At the rev-vdW-DF2 level, spinel Mg₂GeO₄ shows a me* of 0.33 m_e.
At the PBEsol level, MgZnSi₂O₆ (R3, rhombohedral) shows a me* of 0.38 m_e.
At the PBEsol level, Sn₂GeSiO₈ (I4̄, tetragonal) shows a me* of 0.20 m_e.
According to LDA, AlB₄P₅ (Fmm2, orthorhombic) (remark: doubtful: the gap is so narrow that the bands may be inverted) has a me* of 0.46 m_e.
According to PBE, BaAg₂GeS₄ (I4̄2m, tetragonal) (biaxial ε∥ = +1%, (001) plane) has a me* of 0.20 m_e.
At the PBEsol level, Zn₄GeSiO₈ (I4̄, tetragonal) shows a me* of 0.29 m_e.
At the PBE level, CaBaSn2O6 (P4/mmm) shows a me* of 0.17 m_e.
According to PBEsol, Cu2O (Pn-3m) has a me* of 0.95 m_e. When Cu2O (Pn-3m) is measured, the electron mass is 0.99 m_e (cuprite).
According to r2SCAN, SrZnSn2O6 (P4/mmm) has a me* of 0.32 m_e.
At the PBE+D4 level, cinnabar-type HgSe (P3₂21, trigonal) (lattice fixed to that of HgS) shows a me* of 1.55 m_e. When unstrained HgSe (F-43m) is measured, the electron mass is 0.03 m_e (density-of-states).
At the PBE level, MgMn₂O₄ (Fddd, orthorhombic) shows a me* of 1.06 m_e.
According to PBE+D3(BJ), In₄Se₃S (P3m1, trigonal) has a me* of 0.08 m_e.
At the PBEsol level, SrCaGa₂H₂F₈ (I4/mmm, tetragonal) (biaxial ε∥ = +1%, (100) plane) (remark: doubtful) shows a me* of 2.98 m_e.
At the r2SCAN level, SnSiO4 (P21/c) (+2.4% biaxial strain in the (001) plane, other dimensions held) shows a me* of 0.29 m_e.
At the rev-vdW-DF2 level, InGa₃Se₃S (P3m1, trigonal) (biaxial ε∥ = -1%, (0001) plane) shows a me* of 0.12 m_e.
At the LDA level, HfSiO₄ (Cmmm, orthorhombic) (pressurized to 3 GPa) shows a me* of 0.55 m_e.
At the PBE level, alpha-MgH₂ (P4₂/mnm, tetragonal) (pressurized to 16 GPa) shows a me* of 0.62 m_e.
According to r2SCAN, InAlP₂ (R3m, rhombohedral) (uniaxial strain ε = +1.2% along [112̄0]) has a me* of 0.37 m_e.
At the PBEsol level, Ga₄I₇ (R3̄m, rhombohedral) shows a me* of 0.29 m_e.
At the rev-vdW-DF2 level, ZnSnO₂ (P4mm, tetragonal) (pressurized to 3 GPa) shows a me* of 0.47 m_e.
At the SCAN level, AlGaN₂ (P3m1, trigonal) shows a me* of 0.24 m_e.
According to r2SCAN, β-Si₃N₄ (P6₃/m, hexagonal) (pressurized to 5 GPa) has a me* of 0.49 m_e. Experiment gives Si3N4 (amorphous) an electron mass of 0.5 m_e (film, approximate value).
At the SCAN level, SnGe₄SeTe₄ (Cm, monoclinic) (biaxial ε∥ = -1%, (100) plane) shows a me* of 0.26 m_e.
According to PBE, HfZr₃S₈ (Amm2, orthorhombic) has a me* of 0.27 m_e.